Computed values

Within PET-OMat-S (machine-learned potential), titanium iron oxide (TiFeO4) [C222] is found to have a shear modulus (Hill average) of 43.06 GPa, a Young's modulus (Hill average) of 117.3 GPa, a Poisson's ratio (Hill average) of 0.362, a longitudinal speed of sound in a polycrystal of 7.078 km/s, a transverse speed of sound in a polycrystal of 3.289 km/s and an elastic Debye temperature of 486.3 K. AgCu2AuSn2 [I4mm] was studied in PET-MAD-S 1.6 (machine-learned potential), where its shear modulus (Hill average) equals 24.15 GPa, its Young's modulus (Hill average) equals 66.17 GPa, its elastic constant C11 equals 107.5 GPa, its elastic constant C12 equals 56.34 GPa, its elastic constant C13 equals 76.76 GPa and its elastic constant C33 equals 154.2 GPa. Within PET-OMAD-S (machine-learned potential), Pb2 S1 Te3 Zn2 [Pm] is found to have a shear modulus (Hill average) of 16.83 GPa, a Young's modulus (Hill average) of 43.97 GPa, a Poisson's ratio (Hill average) of 0.306, a longitudinal speed of sound in a polycrystal of 2.966 km/s, a transverse speed of sound in a polycrystal of 1.567 km/s and an elastic Debye temperature of 169.6 K. Hg2 S1 Te1 [P-4m2] was studied in LDA (remark: doubtful), where its shear modulus (Hill average) equals 10.99 GPa, its Young's modulus (Hill average) equals 30.89 GPa, its elastic constant C11 equals 80.38 GPa, its elastic constant C12 equals 35.38 GPa, its elastic constant C13 equals 48.33 GPa and its elastic constant C33 equals 65.25 GPa. titanium orthosilicate (TiSiO4) [F-43m] was studied in rigid-ion Morse (force field), where its shear modulus (Hill average) equals 34.39 GPa, its Young's modulus (Hill average) equals 93.32 GPa, its Poisson's ratio (Hill average) equals 0.357, its longitudinal speed of sound in a polycrystal equals 8.934 km/s, its transverse speed of sound in a polycrystal equals 4.216 km/s and its elastic Debye temperature equals 520.2 K. In2Al2SbAs3 [R3m] was studied in PET-OMat-S (machine-learned potential), where its shear modulus (Hill average) equals 25.72 GPa, its Young's modulus (Hill average) equals 66.07 GPa, its elastic constant C11 equals 87.02 GPa, its elastic constant C12 equals 32.05 GPa, its elastic constant C13 equals 30.15 GPa and its elastic constant C33 equals 101.6 GPa. manganese sulfide (MnS) [P63/mmc] (keeping the MnSe lattice) was studied in GGA-PBEsol, where its shear modulus (Hill average) equals 24.58 GPa, its Young's modulus (Hill average) equals 61.81 GPa, its largest spin moment on one atom equals 3.980 μB, its Poisson's ratio (Hill average) equals 0.257 and its longitudinal speed of sound in a polycrystal equals 4.287 km/s. Measurements on unstrained MnS (α, Fm-3m) find an ordered moment of 5 μB (for Mn, low temperature, neutron diffraction). Within MACE-MPA-0 (machine-learned potential), Pb2TaTiO6 [Fm-3m] is found to have a shear modulus (Hill average) of 64.62 GPa, a Young's modulus (Hill average) of 170.5 GPa, an elastic constant C11 of 241.9 GPa, an elastic constant C12 of 115.0 GPa, an elastic constant C44 of 65.42 GPa and a Poisson's ratio (Hill average) of 0.319. the Mn-Ag compound MnAg [Pm-3m] (keeping the CdAg lattice) was studied in SevenNet-0 (machine-learned potential), where its shear modulus (Hill average) equals 6.66 GPa, its Young's modulus (Hill average) equals 18.61 GPa, its elastic constant C11 equals 32.61 GPa, its elastic constant C12 equals 29.18 GPa, its elastic constant C44 equals 14.95 GPa and its Poisson's ratio (Hill average) equals 0.398. Within SevenNet-l3i5 (machine-learned potential), V2ZnAl [P4/mmm] is found to have a shear modulus (Hill average) of 39.10 GPa, a Young's modulus (Hill average) of 108.7 GPa, an elastic constant C11 of 232.0 GPa, an elastic constant C12 of 107.2 GPa, an elastic constant C13 of 149.3 GPa and an elastic constant C33 of 201.7 GPa. the Co-Pt-Ni compound Co3Pt3Ni2 [Pmm2] was studied in PET-OMat-S (machine-learned potential), where its shear modulus (Hill average) equals 87.71 GPa, its Young's modulus (Hill average) equals 224.1 GPa, its Poisson's ratio (Hill average) equals 0.277, its longitudinal speed of sound in a polycrystal equals 4.465 km/s, its transverse speed of sound in a polycrystal equals 2.478 km/s and its elastic Debye temperature equals 351.5 K. the Mg-Pd-Co compound Mg3PdCo8 [P-4m2] was studied in EAM (force field), where its shear modulus (Hill average) equals 52.25 GPa, its Young's modulus (Hill average) equals 139.7 GPa, its elastic constant C11 equals 213.1 GPa, its elastic constant C12 equals 101.7 GPa, its elastic constant C13 equals 112.0 GPa and its elastic constant C33 equals 205.6 GPa. Within MACE-MPA-0 (machine-learned potential), NbCrN2 [P4/mmm] is found to have a shear modulus (Hill average) of 56.04 GPa, a Young's modulus (Hill average) of 155.3 GPa, an elastic constant C11 of 306.5 GPa, an elastic constant C12 of 263.3 GPa, an elastic constant C13 of 113.5 GPa and an elastic constant C33 of 452.8 GPa. Within r²SCAN, SrCaSn2O6 [P4/mmm] is found to have a shear modulus (Hill average) of 97.11 GPa, a Young's modulus (Hill average) of 244.6 GPa, an elastic constant C11 of 328.8 GPa, an elastic constant C12 of 90.68 GPa and an elastic constant C13 of 88.32 GPa. wurtzite zinc selenide [P63mc] was studied in PET-OMat-S (machine-learned potential), where its shear modulus (Hill average) equals 26.74 GPa, its Young's modulus (Hill average) equals 69.18 GPa, its elastic constant C11 equals 93.89 GPa, its elastic constant C12 equals 42.40 GPa, its elastic constant C13 equals 30.16 GPa and its elastic constant C33 equals 108.9 GPa. In experiments on ZnSe (F-43m), the shear modulus is 29 GPa (polycrystal, 298 K) and the Young's modulus is 75.4 GPa (polycrystal, ultrasonic pulse-echo overlap). ruthenium platinum nickel silicide (RuPtNi2Si4) [Pm] was studied in SevenNet-l3i5 (machine-learned potential), where its shear modulus (Hill average) equals 49.40 GPa, its Young's modulus (Hill average) equals 135.8 GPa, its Poisson's ratio (Hill average) equals 0.374, its longitudinal speed of sound in a polycrystal equals 5.496 km/s, its transverse speed of sound in a polycrystal equals 2.464 km/s and its elastic Debye temperature equals 348.3 K. Co3 Ge1 Pt1 Si3 [Pm] was studied in PET-OMat-S (machine-learned potential), where its shear modulus (Hill average) equals 77.71 GPa and its Young's modulus (Hill average) equals 203.0 GPa. lithium bromide (LiBr) [P63/mmc] was studied in PET-OMAD-S+D3(BJ) (machine-learned potential), where its shear modulus (Hill average) equals 20.80 GPa, its Young's modulus (Hill average) equals 50.98 GPa, its energy relative to the rocksalt structure equals 7.01 meV/atom, its Poisson's ratio (Hill average) equals 0.226, its longitudinal speed of sound in a polycrystal equals 3.891 km/s and its transverse speed of sound in a polycrystal equals 2.316 km/s. Experiment gives LiBr (Fm-3m) a Poisson's ratio of 0.256 (298 K, isotropic value quoted from compiled elastic data). Experiment gives LiBr (NaCl structure, Fm-3m) a Young's modulus of 37.67 GPa (polycrystal, 298 K, Voigt-Reuss-Hill average of single-crystal constants, from single-crystal elastic constants) and a longitudinal speed of sound of 3.622 km/s (polycrystal, derived from elastic constants and density, VRH average). Experiment gives LiBr (rock salt, Fm-3m) a shear modulus of 15.06 GPa (295 K, Hill average of single-crystal elastic constants, ultrasonic pulse) and a transverse speed of sound of 2.083 km/s (295 K, Hill average of single-crystal elastic constants, ultrasonic pulse). Within MACE-MPA-0+D3(BJ) (machine-learned potential), As1 Bi1 Te2 [P3m1] is found to have a shear modulus (Hill average) of 16.02 GPa, a Young's modulus (Hill average) of 43.12 GPa, an elastic constant C11 of 74.13 GPa, an elastic constant C12 of 30.76 GPa, an elastic constant C13 of 37.89 GPa and an elastic constant C33 of 58.38 GPa. BaSrZr2O6 [Amm2] was studied in rigid-ion Morse (force field) (remark: doubtful), where its shear modulus (Hill average) equals 101.7 GPa, its Young's modulus (Hill average) equals 257.0 GPa, its elastic constant C11 equals 387.0 GPa, its elastic constant C12 equals 78.61 GPa, its elastic constant C13 equals 77.21 GPa and its elastic constant C33 equals 387.8 GPa. Al4 As3 P1 [Pmm2] was studied in MACE-MPA-0 (machine-learned potential), where its shear modulus (Hill average) equals 37.54 GPa, its Young's modulus (Hill average) equals 98.54 GPa, its Poisson's ratio (Hill average) equals 0.313, its Vickers hardness (empirical estimate) equals 5.668 GPa, its longitudinal speed of sound in a polycrystal equals 6.429 km/s and its transverse speed of sound in a polycrystal equals 3.357 km/s. CoPtNi6 [P4/mmm] was studied in MACE-MPA-0 (machine-learned potential), where its shear modulus (Hill average) equals 100.1 GPa, its Young's modulus (Hill average) equals 261.0 GPa, its elastic constant C11 equals 309.5 GPa, its elastic constant C12 equals 180.0 GPa, its elastic constant C13 equals 176.6 GPa and its elastic constant C33 equals 309.7 GPa. indium gallium aluminum phosphide (InGaAl2P4) [P-4m2] was studied in r²SCAN, where its shear modulus (Hill average) equals 47.75 GPa, its Young's modulus (Hill average) equals 120.5 GPa, its elastic constant C11 equals 159.3 GPa, its elastic constant C12 equals 33.35 GPa and its elastic constant C13 equals 61.74 GPa. Within PET-OMat-S (machine-learned potential), Zr3Nb3SnSb [R3] is found to have a shear modulus (Hill average) of 26.88 GPa, a Young's modulus (Hill average) of 74.66 GPa, an elastic constant C11 of 152.1 GPa, an elastic constant C12 of 90.38 GPa, an elastic constant C13 of 100.1 GPa and an elastic constant C33 of 125.3 GPa. CdHgSe2 [P-4m2] was studied in Stillinger-Weber (force field), where its shear modulus (Hill average) equals 24.59 GPa, its Young's modulus (Hill average) equals 63.81 GPa, its energy relative to the Pmn21 structure equals 0.010 meV/atom, its Poisson's ratio (Hill average) equals 0.298, its longitudinal speed of sound in a polycrystal equals 3.491 km/s and its transverse speed of sound in a polycrystal equals 1.874 km/s. the In-Ga-Bi compound In2GaBi3 [Imm2] was studied in GGA-PBEsol, where its shear modulus (Hill average) equals 15.60 GPa, its Young's modulus (Hill average) equals 41.11 GPa, its Poisson's ratio (Hill average) equals 0.318, its longitudinal speed of sound in a polycrystal equals 2.855 km/s, its transverse speed of sound in a polycrystal equals 1.475 km/s and its elastic Debye temperature equals 149.2 K. the Au-Cu-Sn compound AuCuSn8 [C222] was studied in SevenNet-l3i5 (machine-learned potential), where its shear modulus (Hill average) equals 8.17 GPa and its Young's modulus (Hill average) equals 23.19 GPa. Within PET-OMat-S (machine-learned potential), lithium palladium hydride (Li2PdH4) [I4/mmm] is found to have a shear modulus (Hill average) of 16.66 GPa, a Young's modulus (Hill average) of 42.58 GPa, an elastic constant C11 of 91.53 GPa, an elastic constant C12 of 4.49 GPa, an elastic constant C13 of 6.20 GPa and an elastic constant C33 of 71.80 GPa. gadolinium orthogallate (GdGaO3) [C2/m] was studied in SevenNet-l3i5 (machine-learned potential), where its shear modulus (Hill average) equals 45.30 GPa and its Young's modulus (Hill average) equals 121.9 GPa. Within PET-MAD-S 1.6 (machine-learned potential), Ba1 C1 Te1 Zn2 [P3m1] is found to have a shear modulus (Hill average) of 27.62 GPa, a Young's modulus (Hill average) of 71.22 GPa, an elastic constant C11 of 79.17 GPa, an elastic constant C12 of 41.44 GPa, an elastic constant C13 of 34.73 GPa and an elastic constant C33 of 136.0 GPa. Within SevenNet-l3i5 (machine-learned potential), the Ta-W-Ga compound TaWGa6 [C2/m] is found to have a shear modulus (Hill average) of 19.29 GPa, a Young's modulus (Hill average) of 55.32 GPa, a Poisson's ratio (Hill average) of 0.434, a longitudinal speed of sound in a polycrystal of 3.971 km/s, a transverse speed of sound in a polycrystal of 1.357 km/s and an elastic Debye temperature of 184.2 K. Within PET-OMAD-S (machine-learned potential), F2 S1 Ti1 [P4/mmm] (keeping the HfSF2 lattice) is found to have a shear modulus (Hill average) of 39.36 GPa, a Young's modulus (Hill average) of 91.49 GPa, an elastic constant C11 of 114.4 GPa, an elastic constant C12 of 1.54 GPa, an elastic constant C13 of 5.35 GPa and an elastic constant C33 of 158.5 GPa.